DFT (r2SCAN) gives Mo5P6 (molybdenum phosphide) (Pm) a volume per atom of 15.1 Å^3/atom. DFT (r2SCAN) gives Rb3YIrO6 (rubidium yttrium iridium oxide) (R-3c) a volume per atom of 17.9 Å^3/atom. r²SCAN+rVV10 gives MgSc2HfTe6 (Fdd2) a volume per atom of 29.7 Å^3/atom. r²SCAN+U gives Ni7Ga2O10 (nickel gallium oxide) (Cm) a volume per atom of 9.6 Å^3/atom. hybrid DFT (HSE06) gives ordered K0.5Li0.5SnOF3 (Pnma) a volume per atom of 14.9 Å^3/atom. DFT (r2SCAN) predicts that La3Nd4Al8ThO24 (R32) has a volume per atom of 10.7 Å^3/atom. r²SCAN+rVV10 predicts that CuAlSiTe4 (I-4) has a volume per atom of 28.5 Å^3/atom. DFT (r2SCAN) gives half-Heusler TaPtGa a volume per atom of 18.2 Å^3/atom. r²SCANh gives Zn16Sn7TeO32 (C2/m) a volume per atom of 11.6 Å^3/atom. DFT (r2SCAN) gives Cr4ZrN5 (C2/m) a volume per atom of 9.7 Å^3/atom. DFT (PBEsol) predicts that the La-Ni-Bi compound La2NiBi (Pnma) has a volume per atom of 27.7 Å^3/atom. r²SCAN+U gives Mg14FeCrO16 (magnesium iron chromium oxide) (Pmmm) a volume per atom of 9.5 Å^3/atom. r²SCANh gives RuBe8Ge7P16 (P-4) a volume per atom of 17.3 Å^3/atom. DFT (PBEsol) predicts that CsHf4O7N (C2/c) has a volume per atom of 17.4 Å^3/atom. r²SCAN+rVV10 gives Cs2Rb3Na2Ag8V5O20 (I222) a volume per atom of 15.8 Å^3/atom. r²SCAN+U+rVV10 predicts that nickelous nitrate (Ni(NO3)2) (P-3) has a volume per atom of 10.1 Å^3/atom. When Ni(NO3)2 (Pa-3) is measured, the volume is 10.85 Å³/atom (diffraction). DFT (r2SCAN) predicts that neodymium iridate (Nd2Ir2O7) (Cmc21) has a volume per atom of 12.8 Å^3/atom. r²SCAN+rVV10 predicts that zinc hexafluorostannate (ZnSnF6) (R-3) has a volume per atom of 12.7 Å^3/atom. In experiments on it, the volume is 13.55 Å³/atom (diffraction). r²SCAN+rVV10 predicts that AgGa3V2O10 (silver gallium vanadium oxide) (R-3m) has a volume per atom of 12.0 Å^3/atom. r²SCAN+rVV10 gives the Rb-Au-Ga compound RbAu3Ga4 (P4/mmm) a volume per atom of 21.4 Å^3/atom. DFT (r2SCAN) gives NdNiB (neodymium nickel boride) (P4/nmm) a volume per atom of 17.3 Å^3/atom. hybrid DFT (HSE06) gives Cu12Zn6Ge5TeSe24 (C2) a volume per atom of 22.5 Å^3/atom. hybrid DFT (HSE06) gives Sc2GeO5 (C2/c) a volume per atom of 12.7 Å^3/atom. Experimentally, it has a volume of 12.69 Å³/atom (diffraction). DFT (r2SCAN) gives the Nb-Mo-In compound Nb2MoIn (P4/nmm) a volume per atom of 18.8 Å^3/atom. r²SCAN+rVV10 gives titanium(IV) telluride (TiTe2) (R-3m) a volume per atom of 28.3 Å^3/atom. In experiments on TiTe2 (P-3m1), the volume is 26.76 Å³/atom (diffraction). r²SCAN+rVV10 gives Hf(BH4)2F2 (Fmm2) a volume per atom of 9.2 Å^3/atom. DFT (r2SCAN) gives YCu6O8Cl (Fm-3m) a volume per atom of 12.1 Å^3/atom. r²SCAN+rVV10 gives K7Sc8SbSe18 (C2/m) a volume per atom of 27.0 Å^3/atom. r²SCAN+rVV10 gives CoSiTe (P21/c) a volume per atom of 16.9 Å^3/atom. DFT (r2SCAN) predicts that La2Ir3Al9 (Cmcm) has a volume per atom of 17.4 Å^3/atom. DFT (r2SCAN) gives the Pt-Au compound Pt3Au (R-3m) a volume per atom of 15.8 Å^3/atom. r²SCAN+rVV10 predicts that Ba3In2Te4 (barium indium telluride) (P-3m1) has a volume per atom of 39.2 Å^3/atom.